Formula	Symmetry	System	Theory	Calculated band gap E$_g$ [eV]	observed
monoclinic Tl$_2$Hg$_3$S$_4$	C2/c	geometry: r2SCAN-rVV10	G₀W₀@r²SCAN, plus r²SCAN's shift by spin-orbit coupling	2.46	optical gap 2.05 eV (at an unstated temperature)
monoclinic Mn$_2$FeO$_4$	C2/c	-	r²SCAN+U	1.00	-
orthorhombic PtSiSb	Pbca	-	GW (G₀W₀@HSE06)	0.32	-
trigonal SrLaIrO$_6$	P-31c	-	HSE06	0.85	-
tetragonal AgCu$_2$PS$_4$	I-42m	-	GW (G₀W₀@r²SCAN)	2.45	-
orthorhombic TlCe$_2$S$_6$	Immm	-	HSE06	0.94	-
wakefieldite (yttrium orthovanadate)	-	r²SCAN-relaxed geometry	G₀W₀@PBE	4.96	band gap 3.8 eV
Sr2MgUO6	P21/c	-	GW (G₀W₀@r²SCAN)	4.30	-